DFT results

- W2IrPt [P2/m], 4 + 4 superlattice: GGA-PBEsol volume 15 Å³ per atom
- manganese diboride [P6/mmm]: r2SCAN meta-GGA (remark: not the ground state; doubtful) volume 8 Å³ per atom [measured: volume 7.93 Å³/atom (diffraction)]
- Zn4S2SeTe [I-4]: SevenNet-0 (machine-learned potential) volume 23 Å³ per atom
- RbBrCl2 [R-3m]: HSE06 hybrid DFT volume 32 Å³ per atom